Compound  Space group  Case  Theory  Remark  Result  lab value
Cs₂GeI₄Br₂  I4/mmm, no. 139  -  r2SCAN+rVV10  -  mass per unit volume 4.77 g/cm^3; E_compound − E_competing phases 33 meV per atom; cohesive energy per atom 2.65 eV per atom  -
BaPtS  P2₁3, no. 198  -  r²SCAN  -  ΔEf -1.3 eV per atom  -
BiThUN₂  P4/nmm, no. 129  -  r²SCAN  the magnetic order is undecided  magnetic moment per atom 0.3 μB/atom  -
dolomite-type CaSn(BO₃)₂  -  -  r²SCAN  -  cell volume per atom 11 Å³ per atom  volume 10.96 Å³/atom (diffraction)
NaCl3  P212121  -  r²SCAN  -  magnetic moment per atom 0.0 μB/atom  -
CsFePdF6  Imma  -  r2SCAN+rVV10  -  ΔEf -2.4 eV per atom  -
Co₂TaSn  Fm-3m, no. 225  -  r²SCAN  -  magnetic moment per atom 0.7 μB/atom  -
MgTi2O2  R-3m  -  r²SCAN  -  rigidity modulus 120 GPa; Young's modulus 297 GPa  -
AlSbO₄ (aluminum antimonate)  P2/c, no. 13  -  r²SCAN  -  cell volume per atom 10 Å³ per atom  -
Sr₂MgH₆  P-3m1, no. 164  -  r2SCANh  -  cell volume per atom 12 Å³ per atom  -
HgCdS₂  P3m1, no. 156  -  HSE  -  calculated minimum direct band gap 1.18 eV  -
InAlSi2O6  Cc  -  r²SCAN  -  magnetic moment per atom 0.0 μB/atom  -
KNaAg2(CO3)2  Cm  -  GGA-PBEsol  -  magnetic moment per atom 0.0 μB/atom  -
Li₂FeO₃  Cc, no. 9  -  r2SCAN+U  -  mass per unit volume 3.90 g/cm^3; E_compound − E_competing phases 3 meV per atom  -
chalcopyrite lithium aluminum telluride  -  -  DFT-LDA  -  cell volume per atom 28 Å³ per atom  -
CuNiF₅  C2/c, no. 15  -  r2SCAN+U  -  mass per unit volume 4.27 g/cm^3; E_compound − E_competing phases 94 meV per atom  -
SrMnO3  C2/c  -  r2SCAN+U  -  max. atomic moment 2.52 μ_B; magnetization 0.00 T; energy of the lowest non-ferromagnetic order relative to the ferromagnetic state -103 meV per magnetic atom  SrMnO3 (cubic, Pm-3m): ordered moment 2.6 μB (for Mn, 77 K)
Mn₂Pt₈Si₃  I4/mmm, no. 139  -  r²SCAN  -  cell volume per atom 15 Å³ per atom  -
CeMnRu₂Si₂  Cmmm, no. 65  -  r²SCAN  -  cell volume per atom 16 Å³ per atom  -
LuMgNi₂As₂  P6₃/mmc, no. 194  -  r²SCAN  -  cell volume per atom 16 Å³ per atom  -
Fe4SiO5(PO4)F  C2  -  r2SCAN+U  -  ΔEf -2.2 eV per atom  -
MgZrS2  P63/mmc  no spin  r²SCAN  -  ΔEf -1.7 eV per atom  -
Na₃LaBr₆  C2, no. 5  -  r2SCAN+rVV10  -  ΔEf -1.9 eV per atom  -
AlB2-type WB2  P6/mmm  -  r²SCAN  -  mass per unit volume 13.00 g/cm^3; cohesive energy per atom 6.83 eV per atom; total DOS at the Fermi energy 0.429 per eV per atom  WB2 (hexagonal): density 12.75 g/cm³